{"formula": "Ag1 Al2 Li1 O4", "sg": "#187", "xc": "DFT (r2SCAN)", "mean atomic volume [Å³/atom]": 10.4}
{"formula": "Ga1 Ge3 Mn4", "sg": "#146", "case": "(10-10) in-plane biaxial strain of +2.4%", "xc": "DFT (PBEsol)", "mean atomic volume [Å³/atom]": 13.2}
{"formula": "ordered GeS0.4Se0.2Te0.4", "sg": "#166", "xc": "DFT (PBEsol)", "mean atomic volume [Å³/atom]": 22.1}
{"formula": "Cr3 Ir1", "sg": "#223", "case": "at a pressure of 10 GPa", "xc": "DFT (PBEsol)", "mean atomic volume [Å³/atom]": 11.7, "experiment": "Cr3 Ir1 (Pm-3n) at ambient pressure: volume 12.85 Å³/atom (diffraction)"}
{"formula": "C5 N4", "sg": "#161", "case": "(11-20) in-plane biaxial strain of +3%", "xc": "rev-vdW-DF2", "mean atomic volume [Å³/atom]": 14.8}
{"formula": "cubic perovskite BaZrO3", "xc": "hybrid DFT (HSE06)", "mean atomic volume [Å³/atom]": 14.7, "experiment": "volume 14.73 Å³/atom (diffraction)"}
{"formula": "InGa6As5Bi2", "sg": "Imm2", "case": "+1.5% biaxial strain in the (001) plane", "xc": "DFT (PBEsol)", "mean atomic volume [Å³/atom]": 26.2}
{"formula": "Po3 Te1 Y4", "sg": "#221", "xc": "DFT (PBEsol)", "mean atomic volume [Å³/atom]": 29.9}
{"formula": "Mg3 Sn1 Y4", "sg": "#166", "case": "under uniaxial strain of -0.8% in the [11-20] direction", "xc": "DFT (r2SCAN)", "mean atomic volume [Å³/atom]": 26.8}
{"formula": "3R-InSe", "case": "(10-10) in-plane biaxial strain of +1.2%", "xc": "r²SCAN+D3(BJ)", "mean atomic volume [Å³/atom]": 30.1}
{"formula": "ordered AlTe0.5Se0.25S0.25", "sg": "#160", "xc": "HSE06+D3(BJ)", "mean atomic volume [Å³/atom]": 25.6}
{"formula": "V4 W5", "sg": "#12", "xc": "DFT (PBEsol)", "mean atomic volume [Å³/atom]": 14.4}
{"formula": "Cu2 Ge1 Te4 Zn1", "sg": "#42", "xc": "DFT (r2SCAN)", "mean atomic volume [Å³/atom]": 27.2}
{"formula": "Ba2 H2 Se1", "sg": "#139", "case": "under uniaxial strain of +0.8% in the [100] direction", "xc": "hybrid DFT (HSE06)", "mean atomic volume [Å³/atom]": 24.3}
{"formula": "Al4 Co2 Ta1 Ti1", "sg": "#25", "case": "(010) in-plane biaxial strain of -0.75%", "xc": "PET-OMat-S (machine-learned potential)", "mean atomic volume [Å³/atom]": 14.2}
{"formula": "C1 I2 O1 S1", "sg": "#14", "xc": "vdW-DF2", "mean atomic volume [Å³/atom]": 30.2}